Computed values

We ran PBEsol on SrLa (P6̄m2) and found that its cell volume per atom is 41 Å³/atom.
We ran HSE06@PBE on GaAl₃As₃Sb (R3m) and found that its calculated largest Eg near the Fermi energy is 1.220 eV and its calculated E_gap (HOMO-LUMO) is 1.220 eV.
When the (010) surface of TaVH (Fdd2) (film 4.5 angstroms in thickness) is calculated with r²SCAN+rVV10, the work function φ is 4.5 eV.
When the (100) surface of ordered InSe₀.₅S₀.₅ (Pmn2₁) (film 4.1 angstroms in thickness) is calculated with BLYP+D3, the ionization potential (IP) is 5.2 eV.
When Mg₂SnSiN₄ (Pc) is calculated with MACE-MPA-0 (machine-learned potential), the cell volume per atom is 13 Å³/atom.
We ran rev-vdW-DF2 on Au at the Ge position in GST124 (R3m) (substituted fraction x = 1/4) and found that its lattice parameter along the a axis is 4.258 Å, its cell length c is 40.86 Å, its doped-site bond distance d_avg, averaged over the 3 nearest neighbours is 2.812 Å and its change in cell volume per atom is -1.925 %.
When the (010) surface of LiSbSe₂ (Cm) (film 11.4 angstroms in thickness) is calculated with PBEsol, the ionization potential (IP) is 5.0 eV.
We ran HSE06@PBE on the (010) surface of Ga₂AlN₃ (Imm2) (film 19.1 angstroms in thickness) and found that its calculated VBM–CBM gap is 3.3 eV. Experiment gives Ga2AlN3 (alloy, P63mc) a band gap of 4.09 eV (film, photoluminescence peak).